When a neutral nitrogen monovacancy (VN) (4-fold site) in ScAlN2 (Pmc21) (32 atoms per supercell) is calculated with HSE06, the calculated widest gap in the density of states around E_F is 1.324 eV, the calculated HOMO-LUMO gap is 0.303 eV, the total spin moment m_s of the cell is 1 μB and the largest on-site spin moment is 0.114 μB. When oxygen-site arsenic (AsO) in LaYO3 (P-6m2) (sublattice concentration 1/18) is calculated with HSE06, the calculated widest gap in the density of states around E_F is 1.586 eV, the calculated HOMO-LUMO gap is 1.586 eV, the total spin moment m_s of the cell is 1 μB and the largest on-site spin moment is 0.522 μB. We ran r²SCAN on germanium-site boron (BGe) in spinel Mg2GeO4 (sublattice concentration 1/8) and found that its calculated widest gap in the density of states around E_F is 3.737 eV and its calculated HOMO-LUMO gap is 0.000 eV. As measured, Mg2GeO4 (spinel, Fd-3m) has an optical gap of 5.1 eV (film, spectroscopic ellipsometry). When oxygen-site nitrogen (NO) (4-fold site) in RbCrS2O8 (P-3) (sublattice concentration 1/24) is calculated with HSE06 (remark: doubtful), the calculated widest gap in the density of states around E_F is 2.312 eV, the calculated HOMO-LUMO gap is 1.872 eV, the total spin moment m_s of the cell is 8 μB and the largest on-site spin moment is 2.848 μB. When oxygen-site carbon (CO) (site 1 of 5) in triclinic CaGe2O5 (sublattice concentration 1/20) is calculated with PBEsol, the calculated widest gap in the density of states around E_F is 1.080 eV and the calculated HOMO-LUMO gap is 1.080 eV. We ran r2SCAN0 on cobalt-site iron (FeCo) in wurtz-kesterite Li2CoSnS4 (sublattice concentration 1/4) and found that its calculated widest gap in the density of states around E_F is 3.917 eV, its calculated HOMO-LUMO gap is 3.917 eV, its total spin moment m_s of the cell is 13 μB and its largest on-site spin moment is 3.608 μB. Measurements on undoped Li2CoSnS4 (monoclinic, Pc) find a band gap of 2.42 eV. When tin-site palladium (PdSn) in 4H-SnS2 (sublattice concentration 1/8) is calculated with HSE06, the calculated widest gap in the density of states around E_F is 1.780 eV and the calculated HOMO-LUMO gap is 1.780 eV. As measured, undoped SnS2 (4-layer polytype, P63mc) has a band gap of 2.22 eV (optical absorption). We ran HSE06 on a neutral manganese monovacancy (VMn) in K2MnI5 (I4mm) (32 atoms per supercell) and found that its calculated widest gap in the density of states around E_F is 1.551 eV, its total spin moment m_s of the cell is 13 μB and its largest on-site spin moment is 4.420 μB. When a neutral vanadium-on-lanthanum antisite defect in MgLa2VO6 (R-3) (30 atoms per supercell) is calculated with r²SCAN, the calculated widest gap in the density of states around E_F is 1.252 eV and the calculated HOMO-LUMO gap is 0.238 eV. When silicon-site tin (SnSi) in Ag2SiSeTe2 (Cm) (sublattice concentration 1/6) is calculated with DD-r2SCANH, the calculated widest gap in the density of states around E_F is 1.035 eV and the calculated HOMO-LUMO gap is 1.035 eV. We ran HSE06 on a neutral sulfur interstitial (S_i) in BaLaCuS2Se (Cmcm) (36 atoms per supercell) and found that its calculated widest gap in the density of states around E_F is 2.362 eV and its calculated HOMO-LUMO gap is 2.362 eV. When InAl5As5Sb (Pm) is calculated with HSE06, the calculated widest gap in the density of states around E_F is 1.410 eV and the calculated HOMO-LUMO gap is 1.410 eV.